Calculated properties

| Crystal | Space group | Case | Theory | Remark | Volume [Å³/atom] | expt. |
|---|---|---|---|---|---|---|
| rhombohedral Sn3Ge3N8 | #146 | - | PET-MAD-S 1.6 (machine-learned potential) | - | 13 | - |
| monoclinic VTaZrSi6 | #3 | - | PBE | - | 15 | - |
| orthorhombic Ni3Pd | #65 | - | EAM (force field) | - | 12 | - |
| hexagonal Nb3Mn3YGe6 | #183 | - | PBEsol | - | 16 | - |
| rhombohedral NiCoSi4 | #166 | biaxially strained by +3% in the (0001) plane | PBEsol | - | 13 | - |
| MnB2 | P6/mmm | -1.6% biaxial strain in the (0001) plane | PBEsol | - | 7 | unstrained MnB2 (P6/mmm): volume 7.93 Å³/atom (diffraction) |
| NbP | Fm-3m | - | PET-OMat-S (machine-learned potential) | - | 16 | - |
| TiO2-II | Pbcn | +2.4% biaxial strain in the (010) plane | PET-OMat-S (machine-learned potential) | - | 11 | unstrained TiO2 (P42/mnm): volume 10.39 Å³/atom (diffraction) |
| ZrVMoN3 | P3m1 | at 4.5 GPa | SevenNet-l3i5 (machine-learned potential) | doubtful: it relaxed to a cell whose proportions differ from the given one's by over 8% | 10 | - |
| tetragonal Ti2ZrPb3O9 | #99 | biaxially strained by +3% in the (001) plane | SevenNet-l3i5 (machine-learned potential) | - | 14 | - |
| zincblende GaAs | #216 | biaxially strained by +2% in the (110) plane | PBE | - | 25 | unstrained GaAs (F-43m): volume 22.59 Å³/atom (diffraction) |
| Zn5S2Te3 | R3m | - | PBEsol | - | 24 | - |
| orthorhombic ZrHfN | #65 | - | PBE | - | 16 | - |
| cubic BiK3 | - | +2% uniaxial strain parallel to [110] | PBEsol | - | 39 | unstrained BiK3 (P63/mmc): volume 45.17 Å³/atom (diffraction) |
| orthorhombic SnSrO3 | #63 | - | PBE | - | 14 | SnSrO3 (Pnma): volume 13.13 Å³/atom (diffraction) |
| rhombohedral GeBi2Te4 | #160 | biaxially strained by -3% in the (0001) plane | optB88-vdW | - | 34 | unstrained GeBi2Te4 (R-3m): volume 29.61 Å³/atom (diffraction) |